First-principles data

Calculations on monoclinic FeO6Sr2U in P21/c with r2SCAN+U yield a formation energy per atom of -3.00 eV/atom.
Calculations on monoclinic As3In5Se3 in Cm with r2SCAN meta-GGA yield a mass per unit volume of 5.34 g/cm3, a formation energy with respect to competing phases of 4 meV atom⁻¹ and an atomization energy per atom of 3.09 eV/atom.
As measured, Lu2O5Si (C2/c) has an optical gap of 6.6 eV (8 K). Calculations on X2-Lu2O5Si with HSE06 hybrid DFT yield a calculated Eg (direct) of 6.25 eV.
Calculations on orthorhombic BCo in Pnma with HSE06 hybrid DFT yield a calculated Eg (direct) of 0.11 eV.
With r2SCAN+rVV10, we obtain for rhombohedral Br2Gd2S in R-3m an atomic volume of 26.7 Å3/atom.
Calculations on Ag2Zn7 in Cmcm with r2SCAN meta-GGA yield a modulus of elasticity in shear of 51 GPa and an E-modulus of 130 GPa.
Calculations on tetragonal AgIn3Sb2Te2 in P-4m2 with HSE06 hybrid DFT yield a calculated electronic band gap of 0.45 eV.
Calculations on orthorhombic Ge4Y2Zr3 in Pnma with r2SCAN+rVV10 yield a formation energy per atom of -1.00 eV/atom.